Simulation summary

r2SCAN+SOC predicts that InGeGaTe3 in I4mm (+2% (100) biaxial strain) (remark: doubtful: the average over energy may be far from the value at the Fermi level itself, and can even change the other way) has a density of states within about 0.2 eV of the Fermi level of 0.340 states/eV per atom.
DFT-r2SCAN gives MoSi2C3 in P3m1 a formation energy of 0.0 eV per atom.
DFT-HSE06 predicts that Y2CN2O2 in P-3m1 (+4.5% shear strain between [11-20] and [1-100]) has a theoretical band gap of 5.2 eV.
DFT-PBEsol predicts that Ca6PtO8 in Fm-3m (remark: without LO-TO splitting) has a highest zone-center phonon of 521 cm⁻¹.
BEEF-vdW predicts that ScPt2Pd in P4/mmm has a density of states within about 0.4 eV of the Fermi level of 0.733 states/eV per atom.
PET-MAD-S 1.6+D3(BJ) (machine-learned potential) predicts that delafossite copper indium oxide in R-3m (+0.5% uniaxial deformation along [0001]) has a volume of 14 Å³ per atom. As measured, unstrained CuInO2 (R-3m) has a volume of 13.60 Å³/atom (diffraction).
optB88-vdW gives YRhAuCu in Pmmm a volume of 17 Å³ per atom.
DFT-HSE06 gives Al5As2P3 in R3m a theoretical band gap of 2.0 eV.
DFT-HSE06 gives Ca2BiSbO6 in C2/m (lattice fixed to that of Ca2InSbO6) a theoretical band gap of 3.7 eV.
DFT (LDA) predicts that iron monosilicide in P6/mmm (lattice fixed to that of FeGe) has a magnetic moment of 0.6 μB per atom. Experiment gives unstrained FeSi (phase not stated) a saturation moment per atom of 0.1 μB (5 K, disordered alloy, per Fe atom, magnetisation measurements).
PET-OMAD-S (machine-learned potential) predicts that molybdenum monoarsenide in P4/nmm (remark: without LO-TO splitting) has a highest zone-center phonon of 251 cm⁻¹.
DFT-PBEsol gives NbRuAs in F-43m a theoretical smallest direct gap of 1.520 eV.
PET-OMat-S (machine-learned potential) predicts that Na3GaI4 in I4/mmm has a bulk modulus of 16 GPa.
r2SCAN+rVV10 gives Ga3BiSeTe5 in Cm a lowest optical phonon at the zone centre (negative if imaginary) of 13.09 cm⁻¹.
PET-OMat-S+D3(BJ) (machine-learned potential) gives WMo2S4Te2 in Cm (+2% uniaxial strain along [010], other dimensions held) an energy relative to the unstrained cell of 4.466 meV/atom and a uniaxial stress, positive in tension of 3.485 GPa.
PET-OMat-S (machine-learned potential) gives hexagonal MnCoGe in P63/mmc (+1.6% biaxial strain in the (10-10) plane) (remark: without LO-TO splitting) a highest zone-center phonon of 284 cm⁻¹.
DFT-r2SCAN predicts that SrCu2Te2 in I4/mmm has a volume of 24 Å³ per atom.
DFT-r2SCAN gives Fe2IrAu in C2/m a magnetic moment of 1.8 μB per atom.
optPBE-vdW gives Nb3Rh in Pm-3n (+0.5% uniaxial deformation along [110]) a volume of 17 Å³ per atom. In the lab, unstrained Nb3Rh (Pm-3n) shows a volume of 16.73 Å³/atom (diffraction).
DFT-PBEsol predicts that Al4N3As in Pmm2 has a volume of 13 Å³ per atom.
DFT-r2SCAN gives Ta2Al in Cmcm a density of states within about 0.2 eV of the Fermi level of 0.593 states/eV per atom, a Drude plasma energy (mean over directions) of 4.066 eV and a resistivity times mean free path, ρλ (mean over directions) of 13.82 10⁻¹⁶ Ω m².
DFT (LDA) gives bismuth indate in Pmc21 (remark: doubtful: it includes the strain energy of another functional's geometry) a formation energy of -1.7 eV per atom.
DFT-r2SCAN gives Sr2MnO2F2 in I4/mmm (lattice fixed to that of Sr2CuO2F2) a mean distance to the nearest neighbour of 2.246 Å and a mean distance from the Mn site to its 4 nearest neighbours of 1.977 Å.
DFT-HSE06 gives Ni2VSi3 in P-4m2 a volume of 13 Å³ per atom.
DFT-r2SCAN gives ε-Cu3Sn in Pmmn (-3.6% (010) biaxial strain) a lattice constant a of 4.127 Å, a lattice constant b of 5.747 Å, a lattice constant c of 4.616 Å, a density of 9.384 g/cm³, a mean distance to the nearest neighbour of 2.581 Å and a shortest distance from Sn to its first shell of neighbours of 2.656 Å. As measured, Cu3Sn (Pmmn) has a = 4.32, b = 5.49, c = 4.74 Å (diffraction, on the paper's own axes). As measured, unstrained Cu3Sn (orthorhombic Cu3Ti type, Pmmn) has a density of 8.9 g/cm³.
DFT-r2SCAN predicts that TlTeS in P1 (+2.25% biaxial strain in (001), no Poisson relaxation) has an energy relative to the unstrained cell of 3.178 meV/atom and a mean in-plane stress, positive in tension of 0.668 GPa.
PET-OMat-S (machine-learned potential) predicts that CuMg3Zn2 in Amm2 has a bulk modulus of 43 GPa.
DFT-r2SCAN predicts that Mg2Sn2Se3Te in Cm has a volume of 26 Å³ per atom.
r2SCAN+rVV10+SOC predicts that PbGaAlS4 in P4/nbm has a theoretical band gap of 1.8 eV.
DFT-PBEsol predicts that Ca4Bi6O13 in Amm2 has a bulk modulus of 65 GPa.
optPBE-vdW predicts that cuprous chromite in Cmcm has a largest spin moment on one atom of 2.734 μB. Measurements on CuCrO2 (R-3m) find an ordered moment of 2.8 μB (for Cr, give or take 0.2, the largest moment of an elliptical helix, at 5 K, by neutron diffraction, on a single crystal).
MS0 predicts that Ga2BP3 in Cmc21 (-0.75% uniaxial deformation along [010]) has a volume of 17 Å³ per atom.